BEEF-vdW predicts that Ge1 O1 (Pca2₁) has a calculated band gap of 2.5 eV. DFT (r2SCAN) gives h-BN-type MgO (at a pressure of 4 GPa) a lowest optical phonon at the zone centre (negative if imaginary) of 294.5 cm⁻¹, a mean lattice thermal conductivity at 300 K of 95.87 W/(m K), a lattice thermal conductivity across the c axis at 300 K of 68.83 W/(m K), a lattice thermal conductivity along the c axis at 300 K of 149.9 W/(m K) and a mean lattice thermal conductivity at 300 K with a single isotope of each element of 104.9 W/(m K). When MgO (Fm-3m) at ambient pressure is measured, the thermal conductivity is 42 W/(m K) (ceramic, 293 K, commercial material), the thermal conductivity is 38 W/(m K) (polycrystal, 311 K, spectroscopically pure) and the thermal conductivity is 40 W/(m K) (298 K). DFT (PBEsol) gives La1 Na1 O6 Ti2 (R3) an elastic constant C13 of 81.04 GPa, an elastic constant C33 of 238.3 GPa, an elastic constant C44 of 16.00 GPa, a Poisson's ratio (Hill average) of 0.389, a longitudinal speed of sound in a polycrystal of 6.294 km/s and a transverse speed of sound in a polycrystal of 2.687 km/s. DFT (PBEsol) predicts that Ga2NP (R3m) (-1.5% biaxial strain in the (0001) plane) has an energy relative to the unstrained cell of 5.257 meV/atom and a mean in-plane stress, positive in tension of -3.710 GPa. hybrid DFT (HSE06) predicts that NaLiZnS2 (P3m1) has a calculated band gap of 3.0 eV. When NaLiZnS2 (alloy, P-3m1) is measured, the band gap is 3.41 eV (UV-Vis transmission). DFT (PBEsol) predicts that Ag2 Be1 Pb1 Se4 (I4̄) has a shear modulus (Hill average) of 16.08 GPa, a Young's modulus (Hill average) of 44.08 GPa, an elastic constant C11 of 71.37 GPa, an elastic constant C12 of 52.78 GPa, an elastic constant C13 of 48.90 GPa and an elastic constant C33 of 66.91 GPa. hybrid DFT (HSE06) gives CsO2F2 (C2/m) (on the lattice of RbO2F2) a density of states within about 0.2 eV of the Fermi level of 0.532 states/eV per atom. vdW-DF2 gives Ag2 O3 (Fdd2) (under uniaxial strain of +3% in the [001] direction, other dimensions fixed) an energy relative to the unstrained cell of 2.484 meV/atom and a uniaxial stress, positive in tension of 1.788 GPa.